First-principles data

When PdSe2 (Pbca) is calculated with optPBE-vdW, the volume is 21.0 Å³/atom. Experimentally, PdSe2 (Pbca) has a volume of 21.20 Å³/atom (diffraction).